WMoS4 (space group Pm, monoclinic), ε_biax = -0.5% in the (001) plane
functional: LDA
calculated minimum vertical band gap: 1.562 eV
observed: unstrained Mo0.5W0.5S2 (alloy, P63/mmc): smallest direct gap 1.86 eV (300 K, A exciton transition energy, exciton binding not added)

MnFe2Pd (space group P-6m2)
functional: MACE-MPA-0 (machine-learned potential)
formation energy: 0.11 eV/atom

Ru2MoSi6 (space group Immm, orthorhombic)
functional: PET-OMat-S (machine-learned potential)
formation energy: -0.32 eV/atom

zinc blende MgS
functional: r²SCAN
V/N: 22.7 A^3/atom
observed: MgS (Fm-3m): volume 17.61 Å³/atom (diffraction)

BiSeCl (space group Pnma, orthorhombic)
functional: HSE06@PBE
calculated minimum vertical band gap: 2.416 eV

CrMnBi2 (space group P-3m1, trigonal), cell parameters taken from CrMnSb2
functional: r²SCAN+rVV10
calculated VBM–CBM gap: 0.00 eV

Cd3Ga2SiO8 (space group Cm, monoclinic)
functional: r²SCAN
remark: doubtful: it includes the strain energy of another functional's geometry
formation energy: -1.73 eV/atom

AuZn2 (space group I4/mmm, tetragonal)
functional: PBEsol
density of states N(E) averaged over approximately EF ± 0.2 eV: 0.253 states/eV per atom
Fermi velocity averaged over the Fermi surface: 11.96 10⁵ m/s

GaAl2BN4 (space group Pmm2, orthorhombic), at p = 8 GPa
functional: rev-vdW-DF2
a: 2.936 Å
unit-cell parameter b: 5.883 Å
lattice constant c: 5.278 Å
volumetric mass density: 3.470 g cm⁻³
average nearest-neighbor distance: 1.659 Å
minimum first-shell distance around B: 1.465 Å

HfZr2GeSe8 (space group R3m, rhombohedral), at p = 4 GPa
functional: PBEsol
V/N: 20.4 A^3/atom

W2Mo2S7Te (space group P3m1, trigonal), ε_biax = +0.75% in the (0001) plane
functional: PBE+D3(BJ)
perpendicular strain ε⊥ along the (0001) normal: -0.244 %

Fe2CoIn (space group P4/mmm)
functional: PBE
bulk modulus: 146 GPa

LiYF4 (space group R-3m, rhombohedral)
functional: PET-MAD-S 1.6 (machine-learned potential)
lowest Γ-point phonon frequency excluding acoustic modes (imaginary reported as negative): -180.6 cm⁻¹

SrI2 (space group Fm-3m, cubic)
functional: GLLB-SC
harmonic mean of the directional hole effective masses: 0.686 m0

ScInN2 (space group P-3m1)
functional: HSE06
calculated minimum vertical band gap: 2.124 eV

Ru11Pt (space group Pmm2)
functional: PBE
density of states N(E) averaged over approximately EF ± 0.4 eV: 0.908 states/eV per atom